DFT results

With vdW-DF, we obtain for a sheet of MnBi2Se2Te2 (R3m) (2 layers) (remark: doubtful) an EA of 3.7 eV.
Calculations on Li2CdSiGe2 (R3m) with PBE yield a cell length a of 4.348 Å, a unit cell dimension c of 21.24 Å, a calculated density of 4.293 g/cm³, an average nearest-neighbor distance of 2.573 Å and a smallest interatomic separation of 2.437 Å.
With PBE, we obtain for ZnHgBa$_{2}$O$_{4}$ (P4/mmm) ((001) biaxial strain ε$_{∥}$ = +2%, ordered-cell indexing) a cell length a of 4.130 Å and a unit cell dimension c of 9.318 Å.
With PBEsol, we obtain for BC8 Sn (remark: doubtful) a D(E) averaged from about 0.2 eV below to about 0.2 eV above E$_{F}$ of 0.361 states/eV per atom.
Calculations on Ru$_{\mathrm{Fe}}$ in Fe$_{4}$LaP$_{12}$ (Im$\bar{3}$) (doped with 25% ruthenium) with PBE yield a D(E) averaged from about 0.4 eV below to about 0.4 eV above E$_{F}$ of 0.252 states/eV per atom.
With r2SCAN, we obtain for Ir$_{2}$MoZrSi$_{2}$ (Pmn2$_{1}$) a cell length a of 3.800 Å, a b of 6.479 Å, a unit cell dimension c of 7.327 Å, a calculated density of 11.56 g/cm³, an average nearest-neighbor distance of 2.498 Å and a smallest interatomic separation of 2.397 Å.
Calculations on Ge substituting for Si (site 4 of 4) in SiO2 (P1) (1 in 8) with PBE yield a cell length a of 4.990 Å, a b of 7.209 Å, a unit cell dimension c of 7.214 Å, an average bond length at the dopant site (4 nearest neighbors) of 1.763 Å and a lattice volume change on a per-atom basis of 1.092 %.
With r2SCAN, we obtain for a neutral Ti vacancy in α-Ti (P63/mmc) (36-atom cell) a D(E) averaged from about 0.4 eV below to about 0.4 eV above E$_{F}$ of 1.131 states/eV per atom.
Calculations on Ti$_{4}$ZrHfN$_{6}$ (C2/m) with r2SCAN yield a cell length a of 15.93 Å, a b of 3.080 Å and a unit cell dimension c of 5.342 Å.
With optB88-vdW, we obtain for alpha-GeSe (Pnma) an atomic volume of 25 Å³ per atom. In experiments on GeSe (Pnma), the volume is 22.57 Å³/atom (diffraction).
Calculations on neutral H$_{\mathrm{i}}$ in HfC (P6$_{3}$mc) (calculated in a cell of 32 atoms) with PBE yield a maximum host-atom displacement of 0.173 Å.
With r2SCAN, we obtain for a (110) slab of HgTe (thickness ≈ 7 Å, Se substituted for the outermost Te) an ionisation energy of 5.6 eV.
With PBEsol, we obtain for a (001)-oriented Al$_{6}$Ni$_{5}$Pd surface (C2/m) (t$_{film}$ = 18.4 Å) a work function Φ of 4.8 eV.
With MACE-MPA-0+D3(BJ) (machine-learned potential), we obtain for GaInSe$_{2}$ (P$\bar{3}$m1) a Hill shear modulus of 18.38 GPa, a VRH Young's modulus of 46.69 GPa, an elastic tensor component C$_{11}$ of 77.08 GPa, an elastic tensor component C$_{12}$ of 27.33 GPa, an elastic tensor component C$_{13}$ of 12.61 GPa and an elastic tensor component C$_{33}$ of 54.12 GPa.
With PBE, we obtain for a (110)-oriented PdSe$_{2}$ surface (Pa$\bar{3}$) (t$_{film}$ = 4.4 Å) an average nearest-neighbor distance of 2.398 Å, a geometric slab thickness excluding atomic radii of 4.879 Å and a smallest interatomic separation of 2.371 Å.
With r2SCAN+SOC, we obtain for Al$_{\mathrm{Si}}$ (site 4 of 6) in Ti$_{2}$ZrHfSi$_{8}$ (C2) (1/24 substitution) a D(E) averaged from about 0.4 eV below to about 0.4 eV above E$_{F}$ of 0.241 states/eV per atom.